Simulation summary

Ag3 Ir4 W1 (space group I4/mmm, #139) by DFT-PBEsol (remark: without LO-TO splitting) => top zone-centre optical mode 220 1/cm
Li2 Nb1 S4 V1 (space group P-6m2, #187) by DFT (r2SCAN) (remark: without LO-TO splitting) => top zone-centre optical mode 466 1/cm
LiMgPdPb (space group F-43m) by MACE-MPA-0 (machine-learned potential) (remark: without LO-TO splitting) => top zone-centre optical mode 286 1/cm
In1 K1 Se2 (space group R-3m, #166) by DFT (r2SCAN) (remark: without LO-TO splitting) => top zone-centre optical mode 191 1/cm
Cu1 La1 O2 (space group P63/mmc, #194) by DFT-PBEsol (remark: without LO-TO splitting) => top zone-centre optical mode 712 1/cm [expt.: Cu1 La1 O2 (3-layer polytype, R-3m): highest zone-centre phonon = 652 cm⁻¹ (powder, Raman)]
Bi1 Th1 (space group R-3m, #166), +2% uniaxial strain along [0001] by DFT-PBEsol (remark: without LO-TO splitting) => top zone-centre optical mode 126 1/cm
Cs2 I6 Ti1 (space group Fm-3m, #225) by DFT (r2SCAN) (remark: without LO-TO splitting) => top zone-centre optical mode 198 1/cm
Au2 Cd1 Ge1 S4 (space group Pmn21, #31) by PET-OMat-S (machine-learned potential) (remark: without LO-TO splitting) => top zone-centre optical mode 359 1/cm